- unsupported (101) slab of rutile GeO2 (space group P42/mnm) containing 6 cation layers, 2×1 supercell, 2 HCl adsorbed on each surface per 46 Å² cell: PBEsol on r2SCAN+rVV10 geometries (remark: not checked against measurements; sensitive to the arrangement of H) magnitude of the vacuum-level step across the film 0.00 eV
- α-cristobalite SiO2(101) with 2.4 OSiMe3 and 2.4 OH per nm², etch step (*O)Si(CH3)3 + H2O(g) → *OH + Si(CH3)3(OH)(g) (H2O breaking the last Si-O back bond), 1.63 nm² cell: r2SCAN+rVV10 atomic charge of the reacting Si atom at the transition state from Bader analysis 3.02 e, atomic charge of the reacting H atom at the transition state from Bader analysis 0.64 e
- 4H-SiC (P63mc), interstitial N next to interstitial N, 4H polytype, charge +1, spin 1/2, about C1 symmetry, nucleus: N with 2 C at 1.42 to 1.43 Å and 1 Si at 1.67 Å, part of the defect and with the most spin: r2SCAN on HSE06 geometries (remark: this charge is never the stable one; in a test radical the isotropic part was over 25% off the all-electron value) isotropic part of the nitrogen-14 hyperfine tensor 14.6 MHz, axial part b of the ¹⁴N hyperfine interaction (A∥ = a_iso + 2b) 12.2 MHz
- amorphous Si3N4 with 4.3 F and 4.3 NH per nm², etch step (*N)3SiF + HF(g) + H2O(g) → (*N)2SiF2 + *NH + H2O(g) (HF breaking the Si-N back bond, with H2O as the proton's relay), at the Si that starts bonded to F at 1.58, N at 1.73, N at 1.77 and N at 1.80 Å, whose 1.77 Å bond breaks, 1.16 nm² cell: HSE06-D3(BJ)//r2SCAN+rVV10 (remark: not checked against measurements; a better way to the gas may need less; its edge-sharing tetrahedra may be unusually reactive; one patch of a glass that a learned potential made; one site of one small amorphous model; the surface is metastable, as it has a lower form) desorption energy of the gas-phase product 0.37 eV
- gaseous RuOI2, name: diiodooxoruthenium: ωB97M-V without VV10//ωB97X-D3(BJ) (remark: not checked against measurements; a ground state's spin is unsure) isotropic static electronic polarizability 17.4 Å3
- MgAlSi (Pnma), (110) top surface, current in that plane and perpendicular to [1-10], single crystal with fully diffuse surfaces: r2SCAN + a Boltzmann size-effect model (remark: not checked against measurements; its bulk resistivity comes from a calculation that missed its lab check) square-wire resistivity at 295 K and 5 nm linewidth 34.6 micro-ohm cm, square-wire resistivity at 295 K and 10 nm linewidth 23.1 micro-ohm cm, square-wire resistivity at 295 K and 20 nm linewidth 16.8 micro-ohm cm
- film of ZrO2 on SiO2-covered Si(001), O atom (bonded to 3 Zr at 2.08 to 2.17 Å; 4.4 Å into the amorphous ZrO2 from the SiO2/ZrO2 interface nearest the channel's upper face) in a stack: PBEsol ΔSCF on HSE06 geometries (remark: atoms' shifts narrowly missed their lab check; one small model of the interface; a final state kept from drawing electrons into an empty level; includes this model's interface dipole) O 1s BE shift (vs. mean line inside the a-SiO2 on top of the channel) -1.76 eV, O 1s binding energy shift due to initial-state effects, relative to the line averaged over the interior of the amorphous SiO2 film on the channel's upper side -0.26 eV, core-hole relaxation part of the O 1s chemical shift with respect to the interior average of the amorphous SiO2 on the channel's upper surface -1.50 eV
- KHgAs (P6_3/mmc, #194): r2SCAN (remark: without dispersion, so weakly bound layers or chains may lie too far apart) cell parameter a 4.556 Å, unit cell dimension c 9.961 Å [observed: a = 4.506, c = 9.976 Å (diffraction)]